Simulation summary

L12 ZrRh3 (Pm-3m) by RPBE => v_L 5.68 km/s, transverse sound velocity 3.18 km/s, θ_Debye 418 K; vs observed: Debye temperature 436 K (calorimetric)
spinel Cr₂ZnS₄ (Fd3̄m) by DFT (PBE) => rigidity modulus μ of the isotropic aggregate 40.0 GPa, tensile modulus (isotropic) 104 GPa, isotropic Poisson's ratio 0.300, single-crystal elastic constant C11 132 GPa, single-crystal elastic constant C12 64.5 GPa, single-crystal elastic constant C13 64.5 GPa
SrFe12O19 (P63/mmc) by revPBE+D3 (remark: D3 may have made this false) => heat of formation -1.3 eV/atom
ZrI₃ (Pmmn) by revPBE+D3 => heat of formation -0.9 eV/atom; vs observed: ZrI3 (phase not stated): formation enthalpy -397.48 kJ/mol (298 K)
Pb₅S₂I₆ (C2/m), cell and ions relaxed in r2SCAN+rVV10 by QSGW => computed direct band gap 3.26 eV; vs observed: optical gap 2.0 eV (approximate value, reflection spectra)
inverse spinel Fe₃O₄ by rVV10 (remark: the same as without the splitting, since it is a metal in rVV10) => highest phonon frequency as q → 0 including the nonanalytic term 599 1/cm
PbFeO₄B (Pnma) by vdW-DF-cx => single-crystal elastic constant C33 149 GPa, single-crystal elastic constant C44 66.2 GPa, single-crystal elastic constant C66 31.7 GPa
AsI₃ (R3̄) by AM05 (remark: it relaxed far from the starting structure) => computed direct band gap 2.36 eV
Ga₃Nd₃Ge₂O₁₀S₃ (P6̄2c) by rVV10 => heat of formation -2.2 eV/atom
LaPO₄ (P2₁/c) by PET-OMat (a learned potential that was trained on PBE), at its own relaxed structure and not DFT's => average volume per atom 13 A^3/atom; vs observed: volume 12.79 Å³/atom (diffraction)
mohite (SnCu₂S₃) by OFR2 => average volume per atom 20 A^3/atom; vs observed: volume 20.11 Å³/atom (diffraction)
rocksalt RbCl (Fm3̄m) by HSE06+D3 (remark: of the electrons alone, at long wavelengths) => index of refraction 1.51, linear birefringence 0.000; vs observed: refractive index 1.494 (at 589 nm)
calcite CaCO₃ (R3̄c) by LAK => rigidity modulus μ of the isotropic aggregate 34.9 GPa, tensile modulus (isotropic) 92.6 GPa, isotropic Poisson's ratio 0.325, single-crystal elastic constant C11 168 GPa, single-crystal elastic constant C12 68.2 GPa, single-crystal elastic constant C13 65.3 GPa; vs observed: shear modulus 32 GPa (calcite, 298 K, polycrystalline average), Young's modulus 84 GPa (calcite, polycrystal, quasi-isotropic average), Poisson's ratio 0.32 (calcite), C11 148.06 GPa (calcite, single crystal, 300 K), C12 53.9 GPa (calcite), C13 51.1 GPa (calcite)
α-Cd3P2 (P42/nmc) by r²SCAN-L => heat of formation -0.1 eV/atom; vs observed: formation enthalpy -120 kJ/mol (298 K, thermochemical tables)
CsBiGeS4 (P21/c), on the r2SCAN+rVV10 structure by evGW0 => computed band gap 3.2 eV; vs observed: CsBiGeS4 (monoclinic): band gap 2.28 eV
CdI2-type GeI₂ (P3̄m1) by DFT (PBE) => a-axis lattice constant 4.303 Å, c-axis lattice parameter 7.757 Å; vs observed: a = 4.245 Å (CdI2 type)